Computed values

crystal  space group  system  method  remark  result  experiment
EuZr₃O₄F₆  Fm3̄m  -  PBE+U  -  highest spin magnetic moment among all atomic sites 6.740 μ_B  -
Gd2O2Se  I4/mmm  -  r2SCAN meta-GGA  -  highest spin magnetic moment among all atomic sites 6.754 μ_B  -
CrVO4-type PVO4  Cmcm  -1.2% uniaxial strain along [100]  r2SCAN meta-GGA  not the ground state  highest spin magnetic moment among all atomic sites 1.891 μ_B  unstrained PVO4 (Cmcm): ordered moment 0.8 μB (for V, 2 K, neutron powder diffraction)
H2FeO2  -  sheet, +0.5% biaxial strain in its plane  DFT-LDA  -  highest spin magnetic moment among all atomic sites 3.586 μ_B  -
HfCr₈B₁₂  Immm  -  DFT (PBE)  -  highest spin magnetic moment among all atomic sites 0.010 μ_B  -
MnHgS2  P3m1  -  r2SCAN meta-GGA  not the ground state  highest spin magnetic moment among all atomic sites 4.245 μ_B  -
Sr₂CuTeO₆  I4/m  -  DFT (PBE)  -  highest spin magnetic moment among all atomic sites 0.738 μ_B  ordered moment 0.69 μB (for Cu, at 1.5 K, by neutron diffraction)
ilmenite-type MnSnO₃  -  -3% (0001) biaxial strain  DFT (PBE)  -  highest spin magnetic moment among all atomic sites 4.412 μ_B; strain energy 21.01 meV per atom; mean in-plane normal stress in the tension-positive convention -8.883 GPa  -